cubic Laves phase ZrCo$_2$ by BEEF-vdW -> mean atomic volume 14.0 Å³ per atom; vs measured: volume = 13.89 Å³/atom (diffraction)
Sr2Co2O5 in Ima2 by MS2 -> mean atomic volume 13.0 Å³ per atom; vs measured: volume = 13.36 Å³/atom (diffraction)
zircon-type lutetium orthophosphate in I4$_1$/amd, No. 141 by r2SCAN, at 300 K with vibrations -> mean atomic volume 11.6 Å³ per atom; vs measured: volume = 11.40 Å³/atom (diffraction)
orthorhombic PdS2 in Pbca by rVV10 -> mean atomic volume 19.8 Å³ per atom; vs measured: volume = 18.99 Å³/atom (diffraction)
Heusler Ni$_2$TiSn by RPBE -> mean atomic volume 14.7 Å³ per atom; vs measured: volume = 14.11 Å³/atom (diffraction)
RhGa3 in P42/mnm by r2SCAN+D4 -> mean atomic volume 17.0 Å³ per atom; vs measured: RhGa3 (Cmc21): volume = 15.56 Å³/atom (diffraction)
monoclinic molybdenum(IV) oxide in P2$_1$/c, No. 14 by optB86b-vdW -> mean atomic volume 11.0 Å³ per atom; vs measured: volume = 10.83 Å³/atom (diffraction)
calcite-type ferric borate by r2SCAN+D3 (remark: D3 may have made this false) -> mean atomic volume 9.1 Å³ per atom; vs measured: volume = 8.95 Å³/atom (diffraction)
C15 GdFe$_2$ in Fd-3m, No. 227 by LAK -> mean atomic volume 18.3 Å³ per atom
Cs$_3$Sb$_2$Br$_9$ (caesium antimony bromide) in P-3m1, No. 164 by rVV10 -> mean atomic volume 37.2 Å³ per atom; vs measured: volume = 37.80 Å³/atom (diffraction)
perovskite potassium tantalum oxide by r2SCAN+D3 -> mean atomic volume 12.6 Å³ per atom; vs measured: volume = 12.69 Å³/atom (298 K, diffraction)
Na2CdSnS4 in C2 by DFT (r2SCAN) -> mean atomic volume 26.8 Å³ per atom
hexagonal CrH in P63/mmc by HSEsol -> mean atomic volume 8.4 Å³ per atom
olivine lithium ferrophosphate by DFT (LDA) -> mean atomic volume 9.7 Å³ per atom; vs measured: volume = 10.41 Å³/atom (diffraction)
UAs$_2$ (uranium diarsenide) in P4/nmm, No. 129 by DFT (r2SCAN) -> mean atomic volume 21.9 Å³ per atom; vs measured: volume = 21.15 Å³/atom (diffraction)
CrB-type NbB in Cmcm by BLYP -> mean atomic volume 11.8 Å³ per atom; vs measured: volume = 11.39 Å³/atom (diffraction)
C14 ScMn2 in P63/mmc by revTPSS -> mean atomic volume 13.6 Å³ per atom
In4(P2S6)3 in P21/c by revTPSS (remark: it relaxed far from the starting structure) -> mean atomic volume 28.0 Å³ per atom; vs measured: volume = 22.39 Å³/atom (diffraction)
CaIrO3 in Cmcm by PBEsol, at 300 K with vibrations, on the crystal relaxed again in that -> mean atomic volume 11.3 Å³ per atom; vs measured: volume = 11.31 Å³/atom (205 K, diffraction)
PbBi2S4 in Pnma by revPBE (remark: it relaxed far from the starting structure) -> mean atomic volume 28.2 Å³ per atom; vs measured: volume = 25.19 Å³/atom (diffraction)
Heusler Ru$_2$MnGa in Fm-3m, No. 225 by DFT (PBE) -> mean atomic volume 13.4 Å³ per atom
demicheleite-(Cl) (BiSCl) in Pnma by RPBE (remark: it relaxed far from the starting structure) -> mean atomic volume 38.1 Å³ per atom; vs measured: volume = 25.79 Å³/atom (diffraction)
RbAuCl$_4$ (rubidium tetrachloroaurate(III)) in C2/c, No. 15 by revPBE+D3 -> mean atomic volume 29.5 Å³ per atom; vs measured: volume = 29.33 Å³/atom (diffraction)
Ni2VGa in Fm-3m by BLYP -> mean atomic volume 12.8 Å³ per atom; vs measured: volume = 12.23 Å³/atom (diffraction)